Computed values

Within hybrid DFT (HSE06), NiRhSe6 (P-1) is found to have a theoretical E_gap of 1.12 eV.

Within DFT (r2SCAN), MoAlB MAB phase is found to have a theoretical E_gap of 0.00 eV. In experiments on MoAlB (Cmcm), the band gap is 0 eV (metallic, no gap).

Within DFT (r2SCAN), RbLaCuO3 (C2/m) is found to have a theoretical E_gap of 1.15 eV.

LuAgOTe (P4/nmm) was studied in DFT (r2SCAN), where its theoretical E_gap equals 1.47 eV.

Cs4HgAs2 (R-3m) was studied in hybrid DFT (HSE06), where its theoretical E_gap equals 1.31 eV.

SrPtS3 (Pnma) was studied in hybrid DFT (HSE06), where its theoretical E_gap equals 1.34 eV.

Within hybrid DFT (HSE06), MnMoF5 (C2/c) is found to have a theoretical E_gap of 3.57 eV.

EuV2O6 (C2/m) was studied in hybrid DFT (HSE06), where its theoretical E_gap equals 0.20 eV.

CoSb(PO4)2 (P-1) was studied in hybrid DFT (HSE06), where its theoretical E_gap equals 3.05 eV.

CsXeF7 (cesium heptafluoroxenate) (P2_13) was studied in hybrid DFT (HSE06), where its theoretical E_gap equals 4.88 eV.

Within hybrid DFT (HSE06), Ba4SbOTe (Cmcm) is found to have a theoretical E_gap of 0.00 eV.

Cu2NiF6 (C2/m) was studied in r²SCAN+U, where its theoretical E_gap equals 0.91 eV.

BaZr4S8 (R-3m) was studied in hybrid DFT (HSE06), where its theoretical E_gap equals 0.00 eV.

CsAmCl3 (P4/mbm) was studied in hybrid DFT (HSE06), where its theoretical E_gap equals 2.15 eV.

MgCrSiO5 (C2/c) was studied in hybrid DFT (HSE06), where its theoretical E_gap equals 1.59 eV.

Within hybrid DFT (HSE06), Rb3PbNp2O9 (P-3m1) is found to have a theoretical E_gap of 1.02 eV.

FrNp2O6 (P-1) was studied in r²SCAN+U, where its theoretical E_gap equals 1.78 eV.

VOI2Br (C2/m) was studied in r²SCAN+rVV10, where its theoretical E_gap equals 0.00 eV.

Within DFT (r2SCAN), K2YIO6 (Fm-3m) is found to have a theoretical E_gap of 3.08 eV.

Within hybrid DFT (HSE06), C7H7KO6S (P-1) is found to have a theoretical E_gap of 4.36 eV.

Within hybrid DFT (HSE06), Ra2MgMoO6 (Fm-3m) is found to have a theoretical E_gap of 3.50 eV.

KOs2O8 (P-1) was studied in hybrid DFT (HSE06), where its theoretical E_gap equals 0.00 eV.

Within hybrid DFT (HSE06), CaMnSb3 (Pbcm) is found to have a theoretical E_gap of 0.00 eV.

Within hybrid DFT (HSE06), Gd2O2Se (gadolinium oxyselenide) (P6_3/mmc) is found to have a theoretical E_gap of 3.08 eV. When Gd2O2Se (P-3m1) is measured, the optical gap is 3.6 eV (roughly, at an unstated temperature, on a powder).

Within hybrid DFT (HSE06), orthorhombic bismuth sulfide is found to have a theoretical E_gap of 1.98 eV. Experimentally, it has a band gap of 1.3 eV (orthorhombic).

Sr3ScP3 (P2_1/c) was studied in hybrid DFT (HSE06), where its theoretical E_gap equals 2.35 eV.

Within hybrid DFT (HSE06), RbFeP2O7 (rubidium iron pyrophosphate) (P2_1/c) is found to have a theoretical E_gap of 4.03 eV.

C14H12BrClOS (P1) was studied in hybrid DFT (HSE06), where its theoretical E_gap equals 4.48 eV.

Within hybrid DFT (HSE06), Y2CBr2 (P-3m1) is found to have a theoretical E_gap of 1.54 eV.

Within hybrid DFT (HSE06), BaCu2GeS4 (I-42m) is found to have a theoretical E_gap of 1.94 eV. In the lab, BaCu2GeS4 (P3121) shows a band gap of 2.49 eV (UV-vis diffuse reflectance).

RaCo(SO4)2 (P-1) was studied in hybrid DFT (HSE06), where its theoretical E_gap equals 4.97 eV.

Within hybrid DFT (HSE06), La3NpO6Cl3 (P6_3/m) is found to have a theoretical E_gap of 3.14 eV.